C2CuN2Se2 in No. 14, in the C2HgN2Se2 lattice by r2SCAN -> net magnetic moment μ 0.14 μ_B/atom
Mg2Al2CdS6 in C2/m by r2SCAN -> average volume per atom 18.5 A^3/atom
ScSb in No. 123 by HSE06 (remark: doubtful: it relaxed to a cell whose proportions differ from the given one's by over 8%) -> formation energy from the elements -0.68 eV/atom [experiment: ScSb (Fm-3m): formation enthalpy -224 kJ/mol (298 K, direct synthesis calorimetry)]
Cu2Au3Sb in Cmmm by HSE06 -> Debye temperature from elastic wave velocities 162.0 K
Cu4Cd3SnBi4 in P-43m by PET-OMAD-S (machine-learned potential) -> average volume per atom 22.4 A^3/atom
perovskite NbSrNO2 by HSE06 -> calculated E_g^dir 1.418 eV, energy relative to the Ima2 phase 70.23 meV atom⁻¹ [experiment: band gap 1.8 eV (perovskite, powder, UV-vis diffuse reflectance spectroscopy)]
Ti3Fe4Si in No. 229, pressurized to 5 GPa by HSE06 -> DOS within ~0.2 eV of E_F 0.060 states/eV per atom
HgCr2O4 in I41/amd, -1% biaxial strain in the (100) plane by r2SCAN -> calculated energy band gap 1.06 eV
Ni2FeCo3 in No. 156 by MACE-MPA-0 (machine-learned potential) -> stiffness matrix element C44 55.38 GPa, Poisson's ratio (Voigt–Reuss–Hill average) 0.327, polycrystalline longitudinal sound velocity 5.481 km s⁻¹, v_t (polycrystal) 2.777 km s⁻¹, Debye temperature from elastic wave velocities 414.8 K
In4N3P in No. 8 by HSE06 (remark: doubtful: it includes the strain energy of another functional's geometry) -> formation energy from the elements 0.09 eV/atom
PdS2 in No. 58, (100) in-plane biaxial strain of +1.2% by PBEsol -> calculated energy band gap 0.00 eV [experiment: unstrained PdS2 (Pbca): band gap 0.7 eV]
Zn2Cr4CP in No. 164 by HSE06 (remark: doubtful: it relaxed to a cell whose proportions differ from the given one's by over 8%) -> DOS within ~0.2 eV of E_F 0.299 states/eV per atom, spin polarization near the Fermi level -21.63 %, maximum local spin moment 3.269 Bohr magnetons